DFT results

At the r²SCAN+D3(BJ) level, CuHg2InSe4 in I-4 (+1% biaxial strain in the (001) plane, other dimensions held) shows a theoretical band gap Eg of 0.00 eV.
According to r2SCAN, YFe2GeSi in I4mm (remark: doubtful: it relaxed to a cell whose proportions differ from the given one's by over 8%) has a lowest zone-center optical phonon frequency (negative if imaginary) of 129.9 cm-1.
At the PBEsol level, RbTcF6 in Fm-3m (remark: doubtful: the average over energy may be far from the value at the Fermi level itself, and can even change the other way) shows a density of states within about 0.2 eV of the Fermi energy of 2.070 states/eV per atom.
At the r2SCAN level, HfS in P6_3/mmc shows a lowest zone-center optical phonon frequency (negative if imaginary) of 122.1 cm-1.
According to PBEsol, CaPbCdO2Br2 in Cm has a compression modulus of 42 GPa.
At the PBEsol level, ZrTiWSi6 in P2 shows a volume per atom of 14.4 Å3/atom.
According to r²SCAN+SOC, Ta4Nb4MnFe in Cmmm (+1.6% uniaxial strain along [010]) (remark: doubtful) has a strain-induced change in total energy of 3.345 meV per atom.
According to SevenNet-0 (machine-learned potential), LaZrPd2Ge2 in P-3m1 has a lowest zone-center optical phonon frequency (negative if imaginary) of 41.10 cm-1.
At the HISS level, Ag4Al3 in Immm (+2% biaxial strain in the (001) plane) shows a volume per atom of 17.0 Å3/atom.
According to r2SCAN, Al2GaB2P5 in Cm (+3% uniaxial strain along [010]) has a strain-induced change in total energy of 8.090 meV per atom and a uniaxial stress (tension positive) of 5.057 GPa.
According to PBEsol, brownmillerite Sr2In2O5 in Ima2 (remark: without LO-TO splitting) has an ω_max(Γ) of 664 cm-1.
At the HSE06+D3(BJ) level, SnHf2S2Se4 in C2 shows a me* of 0.38 m₀.
At the rVV10 level, MoAl in Pmma shows a density of states within about 0.2 eV of the Fermi energy of 0.614 states/eV per atom and a mean carrier speed at the Fermi energy of 5.106 10⁵ m/s.
According to r²SCAN+D3(BJ), CsKYInCl6 in R3 (remark: doubtful: it includes the strain energy of another functional's geometry) has a formation enthalpy of -2.23 eV/atom.
At the optB88-vdW level, Y3Zn2Ga in P4/mmm shows a density of states within about 0.2 eV of the Fermi energy of 0.914 states/eV per atom.
At the EAM (force field) level, Pt3Au2Cu in P-3m1 (-1.5% uniaxial strain along [1-100]) shows a strain-induced change in total energy of 1.484 meV per atom and a uniaxial stress (tension positive) of -2.122 GPa.
At the r2SCAN level, MgCdS2 in Pmmn shows a mean clamped-ion dielectric constant of 6.162 and an orientationally averaged refractive index in the long-wavelength limit of 2.482.
At the B1WC level, RbScO2 in P4/nmm shows a theoretical min. direct gap of 5.130 eV.
At the PBEsol level, WNb2 in P-1 shows a volume per atom of 16.8 Å3/atom.
According to LDA, Ir7In in Fm-3m has a volume per atom of 14.5 Å3/atom.
According to r2SCAN, Ta2W2Cu in C2/m (on the lattice of Ta2W2Mo) has a density of states within about 0.2 eV of the Fermi energy of 0.882 states/eV per atom.
At the SCAN+rVV10 level, MgScPt2Ga2 in P-3m1 shows a volume per atom of 16.2 Å3/atom.
According to SevenNet-l3i5 (machine-learned potential), La2Ru3Fe in R-3m has an elastic modulus C11 of 106.9 GPa, an elastic modulus C12 of 99.94 GPa, an elastic modulus C13 of 102.3 GPa, an elastic modulus C33 of 175.7 GPa and an elastic modulus C44 of -0.17 GPa.
At the MACE-MPA-0+D3(BJ) (machine-learned potential) level, Ba2C3 in Pnnm (remark: doubtful: it relaxed to a cell whose proportions differ from the given one's by over 8%; without LO-TO splitting) shows an ω_max(Γ) of 1699 cm-1.
According to PET-OMAD-S (machine-learned potential), gamma TiAl (remark: without LO-TO splitting) has an ω_max(Γ) of 304 cm-1.
At the MS0 level, Cs2KCl3 in P-3m1 (remark: doubtful) shows a direction-averaged hole mass mh (harmonic mean) of 2.188 m₀.
At the PBEsol level, YScIn in P4/nmm shows a density of states within about 0.2 eV of the Fermi energy of 1.494 states/eV per atom, a Hill shear modulus of 23.46 GPa, an E_VRH of 62.47 GPa, an elastic modulus C11 of 74.82 GPa, an elastic modulus C12 of 64.39 GPa and an elastic modulus C13 of 40.02 GPa.
At the HISS+SOC level, MAX-phase Ta2GaC (-1.2% biaxial strain in the (0001) plane) shows a theoretical band gap Eg of 0.00 eV.
According to r2SCAN, CaRhSi3 in I4mm (on the lattice of CaRhGe3) has a product of resistivity and electron mean free path along the c direction of 14.06 10⁻¹⁶ Ω m².
According to TM, YCo3B2 in P6/mmm (at 20 GPa) has a volume per atom of 9.8 Å3/atom. In experiments on YCo3B2 (P6/mmm) at ambient pressure, the volume is 11.11 Å³/atom (diffraction).
According to PBEsol, Zr2PdSb3 in P-4m2 (+1.5% biaxial strain in the (001) plane) has a theoretical band gap Eg of 0.00 eV.
At the PBEsol level, AgCdGaTe3 in P1 (remark: doubtful: it relaxed to a cell whose proportions differ from the given one's by over 8%) shows a volume per atom of 31.3 Å3/atom.